Simulation summary

With PET-MAD-S 1.6 (machine-learned potential), we obtain for Y2In2AlN5 (Imm2, no. 44) (at 6 GPa) a mean atomic volume of 12.2 Å^3/atom.
Calculations on TaAg (P4/nmm, no. 129) (on the lattice of ZrAg) with AM05 yield an electronic density of states near the Fermi level (within about 0.2 eV) of 0.872 states/eV per atom and a Fermi-surface average of vF of 3.986 10⁵ m/s.
Calculations on SnHfSiO6 (P2, no. 3) with DFT (PBE) yield a lattice constant a of 5.635 angstrom, a b lattice parameter of 6.356 angstrom, a cell length c of 5.740 angstrom, a mass per unit volume of 3.811 g/cm3 and a mean nearest-neighbour distance of 1.770 angstrom.
Calculations on Ti4CN3 (C2/m, no. 12) (-0.8% uniaxial strain along [100]) with PET-MAD-S 1.6 (machine-learned potential) yield a strain-induced change in total energy of 0.672 meV per atom and a σ_uniaxial (tensile > 0) of -2.780 GPa.
Calculations on a sheet of WSe2 with DFT (r2SCAN) yield a hole eff. mass (directional harmonic avg.) of 0.418 m₀.
With SevenNet-0 (machine-learned potential), we obtain for BaCrSb2 (I4/mmm, no. 139) (-2.25% uniaxial strain along [001], other dimensions held) a strain-induced change in total energy of 2.334 meV per atom and a σ_uniaxial (tensile > 0) of -1.167 GPa.
With DFT (LDA), we obtain for Au3Ag3Sn2 (Amm2, no. 38) (-1.2% biaxial strain in the (001) plane) a mean atomic volume of 17.7 Å^3/atom.
With GLLB-SC, we obtain for cubic perovskite BaZrO3 (+1.2% uniaxial strain along [111]) a hole eff. mass (directional harmonic avg.) of 1.494 m₀.
Calculations on ordered InSe0.5S0.5 (Pmn21, no. 31) with PBEsol+D3(BJ) (remark: doubtful: it relaxed to a cell whose proportions differ from the given one's by over 8%) yield a formation energy per atom of -0.62 eV/atom.
Calculations on ordered W0.5Mo0.5N (P-3m1, no. 164) (-1% biaxial strain in the (0001) plane) with SevenNet-l3i5 (machine-learned potential) yield a mean atomic volume of 10.2 Å^3/atom.
Calculations on Cs2PtC2 (P-3m1, no. 164) with DFT (PBEsol) (remark: without LO-TO splitting) yield a top zone-centre optical mode of 1797 1/cm. Experiment gives it a highest zone-centre phonon of 1835 cm⁻¹ (powder, Raman).
Calculations on Sr2ZrSnO6 (P4/m, no. 83) with rigid-ion Morse (force field) yield a bulk modulus of 156 GPa.
Calculations on Si3C2Ge (P3m1) with DFT (r2SCAN) yield a formation energy per atom of 0.08 eV/atom.
With DFT (PBEsol), we obtain for LaYNi2O6 (P4/mmm, no. 123) (remark: doubtful: it includes the strain energy of another functional's geometry) a formation energy per atom of -2.18 eV/atom.
With DFT (LDA), we obtain for ilmenite-type MnSnO3 (R-3, no. 148) (-3% biaxial strain in the (0001) plane) a largest on-site spin moment of 4.671 μ_B.
Calculations on HfZr2TiSe8 (P2/m, no. 10) (+1% biaxial strain in the (100) plane) with r²SCAN+D3(BJ) yield a calculated band gap Eg of 0.32 eV.
With DFT (PBEsol), we obtain for ordered PdTe0.5Se1.5 (P21, no. 4) (+1.6% biaxial strain in the (010) plane) a mean atomic volume of 20.7 Å^3/atom.
With PBE0, we obtain for BaCu2PI (I4mm, no. 107) a calculated band gap Eg of 1.74 eV.
With hybrid DFT (HSE06), we obtain for zinc-blende CdO a calculated min. direct gap of 0.995 eV. When CdO (Fm-3m) is measured, the smallest direct gap is 2.28 eV (100 K, thermoreflectance).
With PET-OMat-S (machine-learned potential), we obtain for a free-standing 2D crystal of TaSn3Se8 (+2% biaxial strain in its plane) a strain-induced change in total energy of 7.060 meV per atom and an average in-plane stress σ2D (+ tensile, − compressive) of 1.250 N/m.
Calculations on Ti3Nb2N5 (R-3m, no. 166) with DFT (PBEsol) yield an electronic density of states near the Fermi level (within about 0.2 eV) of 0.414 states/eV per atom, a G_VRH of 173.9 GPa, an aggregate Young's modulus Y (VRH) of 440.1 GPa, a C11 of 529.3 GPa, a C12 of 176.3 GPa and a C13 of 228.8 GPa.
With r²SCAN+rVV10, we obtain for NbMoIr6 (P-6m2) (remark: doubtful: it includes the strain energy of another functional's geometry) a formation energy per atom of -0.53 eV/atom.
Calculations on AlB3P4 (P-43m, no. 215) (+4.5% uniaxial strain along [111]) with MACE-MPA-0 (machine-learned potential) yield a strain-induced change in total energy of 14.63 meV per atom and a σ_uniaxial (tensile > 0) of 7.617 GPa.
Calculations on HfSnO4 (Cmmm, no. 65) (+3% biaxial strain in the (001) plane, other dimensions held) with DFT (PBEsol) (remark: without LO-TO splitting) yield a top zone-centre optical mode of 691 1/cm.
With DFT (LDA), we obtain for Ti2CN (R-3m, no. 166) (+1% biaxial strain in the (0001) plane) an electronic density of states near the Fermi level (within about 0.2 eV) of 0.328 states/eV per atom and a Fermi-surface average of vF of 5.984 10⁵ m/s.
With DFT (PBE), we obtain for KNO3-IV (remark: doubtful: it relaxed to a cell whose proportions differ from the given one's by over 8%) a mean atomic volume of 16.5 Å^3/atom. When it is measured, the volume is 15.96 Å³/atom (298 K, diffraction).
Calculations on W2MoO9 (Cmmm) (+2% uniaxial strain along [010]) with DFT (PBEsol) yield a lattice constant a of 7.377 angstrom, a b lattice parameter of 13.05 angstrom, a cell length c of 3.799 angstrom, a mass per unit volume of 5.517 g/cm3, a mean nearest-neighbour distance of 1.906 angstrom and a distance from oxygen to the closest atom in its first coordination shell of 1.900 angstrom.
Calculations on K2PtCl6-type Rb2HfCl6 with DFT (PBE) yield a mass per unit volume of 3.306 g/cm3, a mean nearest-neighbour distance of 2.732 angstrom, a lattice constant a of 10.41 angstrom and an average of the 12 shortest interatomic distances from the Rb site of 3.685 angstrom.
Calculations on GeBi2Sb2Te7 (P3m1, no. 156) (+3% biaxial strain in the (0001) plane) with rev-vdW-DF2 yield a lattice constant a of 4.477 angstrom, a cell length c of 23.05 angstrom, a mass per unit volume of 6.754 g/cm3, a mean nearest-neighbour distance of 3.087 angstrom, a distance from bismuth to the closest atom in its first coordination shell of 3.102 angstrom and a largest Bi–ligand distance in the first coordination shell of 3.293 angstrom.
With DFT (LDA), we obtain for FeO (Fm-3m) (+2% biaxial strain in the (001) plane) a Fermi-surface average of vF of 3.069 10⁵ m/s, a largest on-site spin moment of 3.401 μ_B, a strain-induced change in total energy of 3.359 meV per atom and an avg. in-plane stress (+ = tension) of 3.603 GPa. In the lab, FeO (Fm-3m) shows an ordered moment of 4.03 μB (for Fe, for the composition Fe₀.₉₉O, at 8 K, by neutron diffraction, on a powder).
With vdW-DF2, we obtain for ordered Al0.5In0.5N (Cm, no. 8) (+0.75% biaxial strain in the (001) plane) a hole eff. mass (directional harmonic avg.) of 0.441 m₀.
With GFN1-xTB (tight binding), we obtain for Bi2Se (P-3m1) (remark: doubtful: it relaxed to a cell whose proportions differ from the given one's by over 8%) a mean atomic volume of 28.5 Å^3/atom.